First-principles data

According to r2SCAN, Mn3ZnC (space group Pm-3m) (-2.4% biaxial strain in the (110) plane) has a volume per atom of 12 Å³ per atom.
At the optB86b-vdW level, B2NP (space group P-4m2, No. 115) (at 2 GPa) shows a volume per atom of 9 Å³ per atom.
According to PET-OMAD-S (machine-learned potential), PbSnSe2 (space group P4/mmm) (-0.8% biaxial strain in the (001) plane) has a volume per atom of 27 Å³ per atom.
At the AM05 level, CdSb2Sr2 (space group Cmc21, No. 36) shows a volume per atom of 33 Å³ per atom.
According to PET-OMAD-S (machine-learned potential), C5Ge2Si3 (space group R3m) has a volume per atom of 11 Å³ per atom.
According to PBEsol, HfNiRhZn (space group I-4m2, No. 119) has a volume per atom of 14 Å³ per atom.
At the r2SCAN-L level, Cs2KTlF4 (space group Cm) shows a volume per atom of 24 Å³ per atom.
According to LDA, GeSi2 (space group I-4m2, No. 119) (under uniaxial strain of +1.2% in the [001] direction) has a volume per atom of 21 Å³ per atom.
According to r2SCAN, Co4Ga3Ge (space group P4/mmm, No. 123) (under uniaxial strain of +0.5% in the [110] direction) has a volume per atom of 12 Å³ per atom.
According to r2SCAN, Al7As3P2Sb2 (space group R3m, No. 160) has a volume per atom of 24 Å³ per atom.
At the r2SCAN level, AsBaO8PZr (space group Cm, No. 8) shows a volume per atom of 16 Å³ per atom.
At the HSE06 level, As2Fe3 (space group P-3m1, No. 164) (remark: doubtful: the cell isn't fully relaxed) shows a volume per atom of 17 Å³ per atom.
At the LDA level, 1T-HfSe2 (space group P-3m1) (+1.5% biaxial strain in the (0001) plane) shows a volume per atom of 24 Å³ per atom.
According to vdW-DF3-opt1, Zr2S3Se (space group Pm) has a volume per atom of 23 Å³ per atom.
At the PBEsol level, CaPt3SrZn (space group R3m, No. 160) (at 20 GPa) shows a volume per atom of 16 Å³ per atom.
According to PBEsol, Al4BiInSb4 (space group Cm, No. 8) has a volume per atom of 31 Å³ per atom.
At the r2SCAN+SOC level, MoN3Y (space group Cmcm, No. 63) shows a volume per atom of 14 Å³ per atom.
According to PET-MAD-S 1.6 (machine-learned potential), Mo8Pd (space group I4/mmm, No. 139) has a volume per atom of 16 Å³ per atom.
At the r2SCAN level, strontium orthotitanate (space group Pbam, No. 55) shows a volume per atom of 14 Å³ per atom. As measured, Sr2TiO4 (I4/mmm) has a volume of 13.58 Å³/atom (diffraction).
At the PET-MAD-S 1.6 (machine-learned potential) level, GaRhSc (space group P-6m2, No. 187) shows a volume per atom of 17 Å³ per atom.
According to LDA, CoGePt (space group F-43m, No. 216) has a volume per atom of 14 Å³ per atom.
According to PET-MAD-S 1.6 (machine-learned potential), C2HfN2Zr3 (space group Pmmm, No. 47) has a volume per atom of 12 Å³ per atom.
At the SevenNet-0 (machine-learned potential) level, yttrium fluoroselenide (space group P4/nmm, No. 129) shows a volume per atom of 18 Å³ per atom. Experimentally, YSeF (Pnma) has a volume of 21.28 Å³/atom (diffraction).
According to HSE06, IrNi3Ta2 (space group R-3m, No. 166) has a volume per atom of 13 Å³ per atom.